DFT results

crystal & space group & case & theory & remark & result & lab value \\
\hline
GeSb2Se4 & R3m & - & rev-vdW-DF2 & - & energy difference ΔE with respect to the I-4m2 phase -90.84 meV atom⁻¹ & - \\
BaO6SrZr2 & Imm2 & - & HSE06@PBE & - & calculated lowest direct bandgap 5.506 eV & - \\
C3NbW2 & Immm & - & DFT-PBE & - & ρ_calc 12.80 g cm⁻³; avg. NN distance rNN 2.192 Å; cell parameter a 3.115 Å; length of lattice vector b 4.419 Å; lattice constant c 9.359 Å; mean W-site bond distance (CN = 6) 2.198 Å & - \\
T′-La2O4Pd & - & - & WC & - & V/N 14.5 Å3/atom & volume = 14.82 Å³/atom (diffraction) \\
tetrairon nitride & Pm-3m & ε = +1% along [001], all other strain components zero & revPBE & - & net spin moment 1.83 μB per atom & unstrained Fe4N (γ', Pm-3m): saturation moment per atom = 1.76 μB (low temperature) \\
tin carbide & P6_3mc & - & HSE06@PBE & - & calculated band gap 1.41 eV & - \\
HgPb2Sn & Cm & - & AM05 & - & DOS at EF 0.495 states/eV per atom; mean magnitude of the group velocity on the Fermi surface 10.37 10⁵ m/s & - \\
Al2BaO6Zr & I-42m & - & DFT-PBEsol & - & effective mass of electrons 2.02 m_e & - \\
K2CoP2O7 & P-421m & - & PBE+U & - & cell parameter a 8.047 Å; lattice constant c 5.711 Å & - \\
Ba2O6SnTi & P4/mmm & -1.5% isotropic strain within the (001) plane & DFT-PBEsol & doubtful & directionally averaged hole effective mass (harmonic mean) 1.276 m_e & - \\
HfSe2Te2W & P-6m2 & +1% [11-20] uniaxial strain & r2SCAN+D3(BJ) & - & N(E) within ~0.2 eV of EF 0.257 states/eV per atom; E(ε) − E(0) 0.721 meV atom⁻¹; axial stress under uniaxial loading (tensile positive) 0.823 GPa & - \\
β-germanium nitride & - & - & DFT-r2SCAN & without LO-TO splitting & highest optical phonon frequency at Γ 916 cm-1 & Ge3N4 (Fd-3m): highest zone-centre phonon = 854 cm⁻¹ (polycrystal, Raman) \\
Na2CO3 & C2/m & +1% biaxial strain in the (010) plane & PET-OMAD-S+D3(BJ) (machine-learned potential) & - & E(ε) − E(0) 0.695 meV atom⁻¹; average in-plane normal stress (+ tensile, − compressive) 0.961 GPa & - \\
Y2Se3 & - & sheet & MS2 & - & VBM depth below vacuum 6.97 eV & - \\
N2VW & Imm2 & -1% [100] uniaxial strain & DFT-PBE & - & N(E) within ~0.2 eV of EF 0.519 states/eV per atom; mean magnitude of the group velocity on the Fermi surface 3.939 10⁵ m/s; E(ε) − E(0) 1.858 meV atom⁻¹; axial stress under uniaxial loading (tensile positive) -6.228 GPa & - \\
Si7Sn & R3m & -2% isotropic strain within the (0001) plane & GFN1-xTB (tight binding) & - & V/N 22.4 Å3/atom & - \\
fcc cobalt & - & - & EAM (force field) & - & polycrystalline longitudinal elastic wave velocity vl 5.407 km s⁻¹; polycrystalline transverse sound velocity 2.615 km s⁻¹; elastic Debye temperature θD 391.5 K & Debye temperature = 410 K (cubic); Co (fcc + hcp): transverse speed of sound = 2.98 km/s (polycrystal, cast, mixed 33% fcc and 67% hcp); Co (hcp, P63/mmc): longitudinal speed of sound = 5798 m/s (polycrystal) \\
Ga3In2P5 & R3m & at a pressure of 4 GPa & DFT-PBEsol & - & lowest ω_opt(Γ) (< 0 if imaginary) 38.83 cm-1 & - \\
Ge2O6TiZr & R3m & -1.2% [0001] uniaxial strain & optB88-vdW & - & calculated band gap 2.53 eV & - \\
rock-salt AgBr & Fm-3m & at 1 GPa & GW (G₀W₀@PBE) & - & calculated band gap 1.76 eV & AgBr (Fm-3m) at ambient pressure: band gap = 2.5 eV (powder, UV-vis diffuse reflectance) \\
Ta2NbN3 & P63/mmc & - & DFT-PBEsol & - & V/N 10.6 Å3/atom & - \\
rutile VO2 & P42/mnm & - & DFT-PBEsol & - & N(E) within ~0.2 eV of EF 0.506 states/eV per atom; spin polarization around the Fermi energy 82.97 %; maximum site-projected spin moment 0.801 Bohr magnetons & - \\
Li2MoO6Sn & R3 & - & DFT-PBE & doubtful & effective mass of electrons 0.96 m_e & - \\
SeSnTe & - & 2D sheet & DFT-PBE & - & N(E) within ~0.2 eV of EF 0.395 states/eV per atom & - \\
zirconium titanate & Pmn2_1 & +2% isotropic strain within the (001) plane & DFT-r2SCAN & - & effective mass of electrons 0.98 m_e & - \\
Al3Cu & C2/m & - & DFT-PBEsol & - & enthalpy of formation -0.05 eV per atom & - \\
SnGe7Si2 & R3m & +0.75% biaxial strain in the (0001) plane & DFT-PBE & - & V/N 24.5 Å3/atom & - \\
Hf2Zr2WC5 & R-3m & -1% biaxial strain in the (0001) plane & PET-OMAD-S (machine-learned potential) & - & E(ε) − E(0) 3.751 meV atom⁻¹; average in-plane normal stress (+ tensile, − compressive) -5.124 GPa & - \\
MgCu2-type Be2Ti & - & at a pressure of 9 GPa & SevenNet-l3i5 (machine-learned potential) & - & bulk elastic modulus 160 GPa & - \\
Fe3Zn & Pm-3m & - & DFT-PBEsol & - & ρ_calc 8.460 g cm⁻³; avg. NN distance rNN 2.528 Å; cell parameter a 3.576 Å; mean Zn-site bond distance (CN = 12) 2.528 Å & - \\
Co2NiSi2V & Pmn2_1 & at a pressure of 4 GPa & DFT-PBE & - & V/N 11.5 Å3/atom & - \\
Hf2ZrTiO8 & P-4m2 & at 6 GPa & DFT-HSE06 & - & calculated band gap 3.80 eV & - \\